Computed values

Crystal & Space group & System & experiment & Theory & Calculated minimum direct energy gap [eV] \\
\hline
silicon(IV) oxide (SiO$_2$) & I4$_1$/amd & +1% uniaxial deformation along [100] & unstrained SiO2 (P42/mnm): optical gap 8.75 eV (single crystal, 290 K, optical absorption threshold) & r2SCAN+D3(BJ) & 6.508 \\
Ag2InGaS4 & I-42m & - & - & MVS & 1.417 \\
C$_{10}$H$_{14}$MgN$_4$O$_8$ & P$\bar{1}$ & +1.5% biaxial strain in (001), no Poisson relaxation & - & HSE06+D3 & 4.851 \\
KPH & P1 & +3% uniaxial deformation along [100] & - & GW (G0W0@r2SCAN) & 3.904 \\